First-principles data

CdGa4P4S (R3m)
functional: HSE06
calculated direct band gap: 2.31 eV
calculated E_g (with SOC): 2.27 eV
D_calc: 4.27 g/cc
decomposition energy (negative if stable): 22 meV/atom

ilmenite-type ZnTiO3 (R-3)
functional: HSE06
calculated direct band gap: 4.79 eV
experimental value: band gap = 3.1 eV

Ag2HgSiTe2Se2 (C2)
functional: HSE06
calculated direct band gap: 0.84 eV
calculated E_g (with SOC): 0.68 eV
D_calc: 6.21 g/cc
decomposition energy (negative if stable): 57 meV/atom

Lu3TaO7 (C2221)
functional: HSE06
calculated direct band gap: 5.20 eV

ordered Ba0.5Sr0.5Hf0.5Zr0.5O3 (F-43m)
functional: PBE0
calculated direct band gap: 5.77 eV
D_calc: 6.83 g/cc
decomposition energy (negative if stable): 25 meV/atom

NbI2Cl2 (Immm)
functional: HSE06+D3
calculated direct band gap: 1.85 eV
D_calc: 4.84 g/cc
decomposition energy (negative if stable): -32 meV/atom

X1-thulium oxyorthosilicate
functional: HSE06
remark: 4f levels left out
calculated direct band gap: 6.79 eV
calculated E_g (with SOC): 6.50 eV

Mg2CdO3 (Immm)
functional: r2SCAN0
calculated direct band gap: 5.54 eV
D_calc: 5.52 g/cc
decomposition energy (negative if stable): 88 meV/atom

Li2MgCdP2 (P-4m2)
functional: HSE06
calculated direct band gap: 2.22 eV
calculated E_g (with SOC): 2.03 eV

stannite copper cadmium germanium sulfide
functional: HSE06
calculated direct band gap: 1.66 eV
D_calc: 4.54 g/cc
decomposition energy (negative if stable): -18 meV/atom
experimental value: Cu2CdGeS4 (orthorhombic wurtzite-like, Pmn21): band gap = 2.05 eV (quoted from earlier experiment); Cu2CdGeS4 (orthorhombic, Pmn21): density = 4.6067 g/cm³ (X-ray density)

Ba5Nb4O15 (P-3m1)
functional: HSE06
calculated direct band gap: 4.27 eV
D_calc: 6.28 g/cc
decomposition energy (negative if stable): -21 meV/atom
experimental value: smallest direct gap = 3.9 eV (powder, diffuse reflectance)

ZnScGaO4 (R3m)
functional: r2SCAN
calculated direct band gap: 2.94 eV

Cu2MgSiO5 (C2/m)
functional: r2SCAN+U
calculated direct band gap: 1.98 eV

ordered Sr0.5Ca0.5O (P4/mmm)
functional: HSE06
calculated direct band gap: 4.94 eV

Ga2TeSe2 (I41md)
functional: HSE06
calculated direct band gap: 2.68 eV

InAsS4 (I-4)
functional: HSEsol
calculated direct band gap: 3.38 eV
calculated E_g (with SOC): 2.97 eV
D_calc: 3.46 g/cc
decomposition energy (negative if stable): 75 meV/atom